SrCu2GeSe4 (Ama2): theory against experiment

Debye temperature. Calculations give 252 K with DFT-r2SCAN. In the lab it is 240 K (polycrystal, calorimetric, Cp/T against T^2).

Density. Calculations give 5.18 g/cm³ with DFT-HSE06, 5.4 g/cm³ with HSEsol, 5.24 g/cm³ with DFT-r2SCAN, 5.25 g/cm³ with r²SCANh and 5.34 g/cm³ with r²SCAN+rVV10. In the lab it is 5.279 g/cm³ (orthorhombic, single crystal, from X-ray cell).